Calculated properties

At the DFT (r2SCAN) level, TlReCl6 [F-43m, no. 216] shows a calculated band gap of 0.00 eV. Experiment gives Fe2O3 (R-3c) an optical gap of 2.15 eV (roughly, at room temperature, from the reflectance spectrum, on a powder). According to hybrid DFT (HSE06), diiron trioxide [Imma, no. 74] has a calculated band gap of 2.56 eV. According to r²SCAN+rVV10, AgBi2SbO6 [R3, no. 146] has a calculated band gap of 2.94 eV. Experiment gives Cs3Cd2Cl7 (Ruddlesden-Popper n=2, I4/mmm) an optical gap of 4.7 eV (nanostructure, diffuse reflectance UV-vis). At the DFT-PBE level, Ruddlesden–Popper Cs3Cd2Cl7 shows a calculated band gap of 2.43 eV. At the hybrid DFT (HSE06) level, K2Ba2OTe2 [I4/mmm, no. 139] shows a calculated band gap of 3.29 eV. Experiment gives TiNi (Pm-3m) a band gap of 0 eV (austenite, metallic, no gap). At the DFT-PBE level, titanium nickelide austenite shows a calculated band gap of 0.00 eV. At the DD-r²SCANH with spin-orbit coupling level, CsRb2BiF6 [R3, no. 146] shows a calculated band gap of 8.21 eV. According to DFT-PBE, W5Ge3 [I4/mcm, no. 140] has a calculated band gap of 0.00 eV.